Calculated properties

Formula & Space group & Case & Functional & Remark & Ionisation energy [eV] & experiment \\
\hline
α-NaS (10-10) & - & 17.7 Å film & GGA-PBEsol & - & 3.78 & - \\
brannerite-type CdV2O6 (010) & C2/m & 7.1 Å film & GGA-PBE & - & 6.99 & - \\
Cd2SeTe (11-20) & P3m1 & 8.9 Å film & GGA-PBEsol & - & 5.59 & - \\
Bi3SbTe6 & Pm & 2D sheet, 1 layer & LDA & - & 4.64 & - \\
Tl2CdGeTe4 & I-42m & (100) surface, 4.2 Å film & GGA-PBEsol & - & 5.06 & - \\
zincblende InN (110) & - & 8.8 Å film & r²SCAN & - & 5.32 & - \\
BiSbS3 & Cm & 2D sheet, 2 layers & r²SCAN+D3(BJ) & doubtful & 6.40 & - \\
alpha-SnSe & Pnma & 2D sheet, 3 layers & r²SCAN & - & 4.53 & SnSe (orthorhombic (GeS-type, Pnma)): ionisation energy 4.92 eV ((100) face, XPS secondary cut-off) \\
Ga3NAs2 & Imm2 & (100) surface, 5.7 Å film & LDA & - & 5.30 & - \\
Ge2STe & R3m & (11-20) surface, 10.0 Å film & LDA & - & 4.87 & - \\
InGa3S4 & - & 2D sheet & GGA-PBE & doubtful & 6.23 & - \\
β-Y2Si2O7 (110) & - & 16.1 Å film & GGA-PBE & - & 6.34 & - \\